Computed values

Li2CuW2O8 (P-1, no. 2) | r2SCAN (remark: without LO-TO splitting) | top optical phonon 895 cm⁻¹ [experimental value: highest zone-centre phonon = 908 cm⁻¹ (powder, infrared absorption)]
SrAl2As2O7 (R32, no. 155) | r2SCAN (remark: without LO-TO splitting) | top optical phonon 1054 cm⁻¹
NiBSe3 (C2/m, no. 12) | r²SCAN+rVV10 (remark: without LO-TO splitting) | top optical phonon 887 cm⁻¹
AlSiSe3 (P-31m) | r²SCAN+rVV10 (remark: without LO-TO splitting) | top optical phonon 575 cm⁻¹
KLiTe (P4/nmm, no. 129) | r²SCAN+rVV10 (remark: without LO-TO splitting) | top optical phonon 337 cm⁻¹
BaSrSeS (R3m, no. 160) | r²SCAN+rVV10 (remark: without LO-TO splitting) | top optical phonon 205 cm⁻¹
Ba2HfMoO6 (I4/mmm, no. 139) | r²SCAN+U (remark: without LO-TO splitting) | top optical phonon 805 cm⁻¹
CsCuCl3 (P6_122, no. 178) | r²SCAN+rVV10 (remark: without LO-TO splitting) | top optical phonon 294 cm⁻¹ [experimental value: highest zone-centre phonon = 292 cm⁻¹ (the highest Raman line between 100 and 320 cm⁻¹, at 9.2 K, by Raman spectroscopy, on a powder)]
MgTaN2 (I41/amd) | r2SCAN (remark: without LO-TO splitting) | top optical phonon 591 cm⁻¹
CaFeSi2O6 hedenbergite | r²SCAN+U (remark: without LO-TO splitting) | top optical phonon 1055 cm⁻¹
Ca3LaP3 (P2_13, no. 198) | r2SCAN (remark: without LO-TO splitting) | top optical phonon 300 cm⁻¹
Cs2CeI2Br4 (I4/mmm, no. 139) | r²SCAN+rVV10 (remark: has imaginary modes; without LO-TO splitting) | top optical phonon 205 cm⁻¹
BaMg2F7 (Cmmm, no. 65) | r2SCAN (remark: has imaginary modes; without LO-TO splitting) | top optical phonon 525 cm⁻¹
BaIn2Si3O10 (P21/m) | r2SCAN (remark: without LO-TO splitting) | top optical phonon 1088 cm⁻¹
Cu3MnSe2S2 (Cmm2, no. 35) | r2SCAN (remark: without LO-TO splitting) | top optical phonon 385 cm⁻¹
BaMnTeO6 (P312) | r²SCAN+U (remark: without LO-TO splitting) | top optical phonon 694 cm⁻¹
Cs2CoSiO4 (Cmc21) | r²SCAN+U (remark: without LO-TO splitting) | top optical phonon 968 cm⁻¹
Fe3F8·2H2O (P-1, no. 2) | r²SCAN+U (remark: without LO-TO splitting) | top optical phonon 3647 cm⁻¹
Ag3SeO3F3 (R3, no. 146) | r2SCAN (remark: without LO-TO splitting) | top optical phonon 702 cm⁻¹
C2H5N3NaO4PS (P-1, no. 2) | r²SCAN+rVV10 (remark: without LO-TO splitting) | top optical phonon 3579 cm⁻¹
Pd3As2S8 (P-3m1) | r²SCAN+rVV10 (remark: without LO-TO splitting) | top optical phonon 515 cm⁻¹
Li2CoSnS4 (Pc, no. 7) | r2SCAN (remark: without LO-TO splitting) | top optical phonon 380 cm⁻¹
SrHfO3 (Pnma) | r2SCAN (remark: without LO-TO splitting) | top optical phonon 813 cm⁻¹
La3AsS6 (Cmc21) | r²SCAN+rVV10 (remark: without LO-TO splitting) | top optical phonon 356 cm⁻¹
ferruccite (NaBF4) | r2SCAN (remark: without LO-TO splitting) | top optical phonon 1106 cm⁻¹
In2V2O7 (Fd-3m, no. 227) | r²SCAN+U (remark: has imaginary modes; without LO-TO splitting) | top optical phonon 780 cm⁻¹
Sr5Bi2Te2S6 (P-3m1) | r²SCAN+rVV10 (remark: without LO-TO splitting) | top optical phonon 284 cm⁻¹
Y2CuP2O (C2/m, no. 12) | r2SCAN (remark: without LO-TO splitting) | top optical phonon 478 cm⁻¹
ZnO (R3m) | r2SCAN (remark: without LO-TO splitting) | top optical phonon 553 cm⁻¹ [experimental value: ZnO (P63mc): highest zone-centre phonon = 551.7 cm⁻¹ (single crystal, 10 K, inelastic neutron scattering)]
SrTaSbO6 (P-31c) | r2SCAN (remark: without LO-TO splitting) | top optical phonon 735 cm⁻¹
NdSeF (P4/nmm) | r2SCAN (remark: without LO-TO splitting) | top optical phonon 308 cm⁻¹
Ag2Zr3OF12 (R-3m, no. 166) | r2SCAN (remark: without LO-TO splitting) | top optical phonon 670 cm⁻¹